Calculated properties

Formula	Symmetry	System	Method	Remark	Result	experiment
Ba2SrS3	P-3m1	-	HSE06	-	calculated band gap E_g 3.2 eV	-
CaYPt2	P4/mmm	uniaxially strained by +1.5% along [001]	PET-OMat-S (machine-learned potential)	-	lowest q = 0 optical phonon frequency ν_opt (minus sign if imaginary) 66.59 cm^-1	-
MgOsO4	P2/c	-	r2SCAN	-	V/N 11 Å3/atom	-
Hf2Mn3Ir	R-3m	-	optPBE-vdW	not the ground state; doubtful	V/N 15 Å3/atom	-
TiIr	Cmmm	-1.5% biaxial strain in the (001) plane	MACE-MPA-0 (machine-learned potential)	without LO-TO splitting	ω_max(Γ) 297 cm^-1	-
ZrSn2SSe5	P3m1	at the lattice parameters of TiSn2SSe5	rVV10	-	lowest q = 0 optical phonon frequency ν_opt (minus sign if imaginary) 22.46 cm^-1	-
K2SrTa2O7	I4/mmm	at 9 GPa	LDA	-	calculated band gap E_g 2.0 eV	K2SrTa2O7 (I4/mmm) at ambient pressure: band gap 3.8 eV (powder, diffuse reflectance)
Ba3Y	Cmmm	-	r²SCAN+SOC	-	density of states within about 0.2 eV of the Fermi energy 1.234 states/eV per atom; average v_F 2.492 10⁵ m/s	-
AlCu3	P4/mmm	-	PBEsol	-	enthalpy of formation -0.2 eV/atom	AlCu3 (phase not stated): formation enthalpy -16.8 kcal/mol (298 K)
CdZn2SSe2	Cm	uniaxially strained by +3% along [100]	PBEsol	without LO-TO splitting	ω_max(Γ) 288 cm^-1	-
MgCdTe2	P-4m2	-	r2SCAN	-	lowest q = 0 optical phonon frequency ν_opt (minus sign if imaginary) 46.11 cm^-1; Tr(κ_L)/3 at 300 K 6.456 W/m·K; lattice contribution to the thermal conductivity normal to the c axis at 300 K 6.699 W/m·K; c-axis lattice thermal conductivity at 300 K 5.969 W/m·K; isotropic average of the lattice thermal conductivity tensor at 300 K in the absence of isotopic disorder 6.625 W/m·K	-
Ba2AuN	R3m	-	LAK	-	calculated minimum direct energy gap 1.197 eV	-
CoAuP	P4/nmm	-	WC	without LO-TO splitting	ω_max(Γ) 373 cm^-1	-
ZrGaSi2	I4/mmm	-	HSE06	without LO-TO splitting	ω_max(Γ) 296 cm^-1	-
LiAg3I4	I-42m	ε_biax = +1% in the (001) plane	r²SCAN+D3(BJ)	-	calculated minimum direct energy gap 2.406 eV	-
SrBi2O4	C2/m	-	r2SCAN	-	calculated minimum direct energy gap 2.215 eV	-